Co3Ni5 [P4/mmm], on the lattice of Co3Cu5 by DFT (LDA) → density of states within about 0.2 eV of the Fermi energy 1.042 states/eV per atom, electron spin polarization in an energy window around E$_F$ -69.22 %, max. atomic spin moment m$_s$ 1.705 μ_B, orbital moment m$_{orb}$ of the most strongly magnetic element 0.061 μ_B
CrCo$_2$ [Cm, monoclinic] by PET-OMat-S (machine-learned potential) → atomic volume 10.8 A^3/atom
Hf5Te4 [I4/m], +4.5% shear strain between [001] and [100] by MS1 → density of states within about 0.2 eV of the Fermi energy 0.537 states/eV per atom
K$_2$CaCl$_4$ [I4/mmm, tetragonal], on the lattice of K2CaBr4 by DD-PBE0 → calculated band gap 7.90 eV
Fe$_3$Pt$_{12}$Cu [P4/mmm, tetragonal] by DFT (r2SCAN) (remark: not the ground state) → compression modulus 247 GPa
L21 MnCo$_2$Al, +1.5% biaxial strain in the (001) plane, other dimensions held by DFT (PBEsol) → mean nearest-neighbor separation 2.460 angstrom, shortest Al–neighbor distance in the first coordination shell 2.460 angstrom, maximum distance from Al to its first-shell neighbors 2.460 angstrom
ordered GeS$_{1.5}$Se$_{0.5}$ [Cm, monoclinic] by HSE06+D3(BJ) → calculated band gap 2.72 eV
Cs$_2$N$_3$I [P4/mbm, tetragonal], on the lattice of Cs2N3Br by DFT (r2SCAN) → mean nearest-neighbor separation 2.292 angstrom, mean distance d$_{avg}$ of the 18 nearest atoms from the I site 4.115 angstrom
ordered Mg$_{0.5}$Zn$_{0.5}$O [I-42d, tetragonal], +1.5% biaxial strain in the (001) plane by DFT (PBEsol) → out-of-plane strain ε$_⊥$ for the (001) orientation -2.277 %
Sc6YGaN8 [C2] by hybrid DFT (HSE06) → calculated smallest direct gap 1.349 eV
Mg$_2$Cu [P4/mmm, tetragonal] by DFT (PBEsol) → atomic volume 19.7 A^3/atom; vs expt.: Mg2Cu (Fddd): volume 18.22 Å³/atom (diffraction)
sodium hexafluorotantalate (NaTaF$_6$) [Fm-3m, cubic], +3% biaxial strain in the (111) plane by hybrid DFT (HSE06) → atomic volume 18.9 A^3/atom
RhPt$_4$Ag$_3$ [P3m1, trigonal] by DFT (PBEsol) (remark: doubtful) → total magnetic moment per atom 0.10 μB/atom
ruthenium tetroxide (RuO$_4$) [C2/c, monoclinic] by r2SCANh → calculated smallest direct gap 3.359 eV
carbon disulfide (CS$_2$) [Pbcn, orthorhombic] by rMS-RPBEl (remark: doubtful) → m$_e$* 1.80 m0
Al$_4$ZrTiO$_{10}$ [Amm2, orthorhombic] by rigid-ion Morse (force field) (remark: without LO-TO splitting) → highest-frequency Γ mode without LO–TO splitting 1066 cm^-1
ordered Cd$_{0.75}$Hg$_{0.25}$Te [Amm2, orthorhombic] by hybrid DFT (HSE06) → calculated band gap 0.98 eV; vs expt.: Cd0.75Hg0.25Te (alloy, F-43m): optical gap 1.03 eV (film, electrodeposited, annealed at 300 C, optical absorption)
TiCo$_3$Al$_5$ [Imm2, orthorhombic] by WC → calculated band gap 0.00 eV
In$_3$GaAs$_3$Bi [P4/mmm, tetragonal] by DFT (r2SCAN) → atomic volume 24.4 A^3/atom
BaSrTiS$_4$ [P2$_1$/m, monoclinic] by DFT (r2SCAN) (remark: doubtful) → hole effective mass m$_h$* harmonically averaged over directions 1.172 m0
SnSi7C2 [Cm] by hybrid DFT (HSE06) (remark: doubtful) → calculated band gap 0.30 eV
YScNb$_3$C$_4$ [Cm, monoclinic], +2.4% biaxial strain in the (001) plane by r2SCAN+SOC → density of states within about 0.2 eV of the Fermi energy 0.346 states/eV per atom
Ti$_3$Pt$_2$NiSi$_3$ [P3m1, trigonal], +2% uniaxial strain along [11-20], other dimensions held by LAK (remark: doubtful) → m$_e$* 2.31 m0
Sc$_4$TeS$_2$ [Cmcm, orthorhombic], +0.5% biaxial strain in the (010) plane by DFT (PBEsol) → density of states within about 0.4 eV of the Fermi energy 0.599 states/eV per atom, total energy per atom referenced to zero strain 0.305 meV/atom, average in-plane normal stress (+ tensile, − compressive) 0.510 GPa
Cu3InSn3Bi [Pmm2], at 4.5 GPa by DFT (PBEsol) → atomic volume 20.5 A^3/atom
Fr$_2$PtH$_4$ [I4/mmm, tetragonal] by hybrid DFT (HSE06) → m$_e$* 0.53 m0
Co2BC [P-6m2] by PBEsol+DMFT → largest long-lived d-shell local moment in the paramagnetic state 0.140 μ_B, instantaneous d-shell moment (maximum over sites) 1.465 μ_B, ratio of the quasiparticle effective mass to the band mass 1.251
Ga5P2As2Sb [C2] by DFT (r2SCAN) → a-axis length 12.65 angstrom, cell length b 5.670 angstrom, cell parameter along the c axis 8.948 angstrom, calculated density 4.979 g/cc, mean nearest-neighbor separation 2.411 angstrom, angle between the a and c axes of the conventional cell 134.8 degrees
Zn$_3$HgSe$_2$Te$_2$ [Amm2, orthorhombic] by Stillinger-Weber (force field) → atomic volume 26.8 A^3/atom
Ga3Al5PAs7 [Pm] by DFT (PBEsol) → calculated smallest direct gap 1.030 eV
LiBiO2 [P21/m] by WC (remark: doubtful) → hole effective mass m$_h$* harmonically averaged over directions 1.378 m0
silver antimony sulfide (AgSbS$_2$) [R-3m, rhombohedral] by DFT (LDA) → E − E(C2/c) 8.76 meV/atom